DFT results

sX-LDA run on FrSeO2F [P21/m], (010) surface, 16.5 Å film finished: calculated electronic band gap = 4.83 eV
PBEsol+D3 run on Ca2OCl2 [P-3m1] finished: calculated electronic band gap = 3.90 eV
r2SCAN+D3(BJ) run on Y2CF2 (11-20) [No. 164], film 10.9 angstroms in thickness finished: calculated electronic band gap = 1.44 eV
HSE run on MgTl2SiTe4 [No. 121] finished: calculated electronic band gap = 1.16 eV
HSE run on Pt2Ni3Cu [P4/mmm] finished: calculated electronic band gap = 0.00 eV
r²SCAN run on Sr2Ni3 [No. 164] finished: calculated electronic band gap = 0.00 eV
HISS run on Ac2Cu2O5 (0 0 1) [No. 12], film 9.8 angstroms in thickness finished: calculated electronic band gap = 0.00 eV
HSEsol run on Pt7Ni2, (11-20) film, roughly 7 Å in thickness, a {211} face of the cubic parent, outermost platinum substituted with iridium finished: calculated electronic band gap = 0.00 eV
HSE run on MgIr2O6 (0 0 1) [No. 136], film 13.9 angstroms in thickness finished: calculated electronic band gap = 0.00 eV
HSE run on NiAu2In [I4/mmm] finished: calculated electronic band gap = 0.00 eV
HSE run on HfZrTi2N4 [No. 99] finished: calculated electronic band gap = 0.00 eV
PBEsol+DMFT run on Co2PtNi4 (0 1 0) [No. 44], film 3.5 angstroms in thickness finished: calculated electronic band gap = 0.00 eV
N12-SX run on InAlAsSb [Pmn21], (110) surface, 3.7 Å film finished: calculated electronic band gap = 2.30 eV
r²SCAN run on Pt5Cu2Ga [Pbam] finished: calculated electronic band gap = 0.00 eV
r2SCAN+rVV10+SOC run on Ga6Te3SeS2 [Cm] finished: calculated electronic band gap = 1.32 eV
HSE run on Cu2V2O7 [Fdd2], (010) surface, 15.2 Å film (remark: not the ground state) finished: calculated electronic band gap = 2.61 eV [expt.: bulk Cu2V2O7 (Fdd2): band gap 2.13 eV (powder, diffuse reflectance)]
HSE run on Ru2Rh2NiAl5 (1 1 0) [No. 99], film 6.3 angstroms in thickness finished: calculated electronic band gap = 0.00 eV
r²SCAN run on Cs4BeAs2 [No. 166] finished: calculated electronic band gap = 1.23 eV
HSE run on Nb6MoCr (1 0 0) [No. 139], film 11.3 angstroms in thickness finished: calculated electronic band gap = 0.00 eV
HSE run on Pd4Au3 (0 0 1) [No. 71], film 9.9 angstroms in thickness finished: calculated electronic band gap = 0.00 eV
HSE run on LuNbO4 [No. 141] finished: calculated electronic band gap = 5.76 eV
GGA-PBEsol run on Pt2SnBi, (001) film, about 15 Å thick ({10-10} on the underlying hexagonal axes) finished: calculated electronic band gap = 0.00 eV
HSE run on Pd6Ge2As [P-62m], (10-10) surface, 11.9 Å film finished: calculated electronic band gap = 0.00 eV
HSE run on Fe2Al, (0001) film, film thickness ~10 Å, {111}-oriented with respect to the parent cubic axes finished: calculated electronic band gap = 0.00 eV
HSE run on CsKZn2As2 [P-3m1], (11-20) surface, 10.5 Å film finished: calculated electronic band gap = 1.56 eV
HSE12 run on Zr3Ru2Si4 [No. 12] finished: calculated electronic band gap = 0.00 eV
HSE06+D3 run on Ga2TeSe [No. 186] finished: calculated electronic band gap = 1.31 eV [expt.: GaTe0.5Se0.5 (alloy, monoclinic, C2/m): band gap 1.8 eV (nanostructure, photoluminescence)]
HSE06+D3 run on Sb2Te3 [No. 164], sheet, 1-layer slab finished: calculated electronic band gap = 1.07 eV [expt.: bulk Sb2Te3 (R-3m): band gap 0.3 eV (300 K)]
r2SCAN-L run on Co2ZrGe2 (1 0 0) [No. 139], film 7.5 angstroms in thickness finished: calculated electronic band gap = 0.00 eV
HSE run on GeSiC2 (1 0 0) [No. 40], film 5.3 angstroms in thickness finished: calculated electronic band gap = 0.71 eV
HSE run on Ti2CrCN2 (0 0 1) [No. 71], film 13.3 angstroms in thickness finished: calculated electronic band gap = 0.00 eV
r2SCAN+D3(BJ) run on HfAu5 [Cmmm], (010) surface, 12.0 Å film finished: calculated electronic band gap = 0.00 eV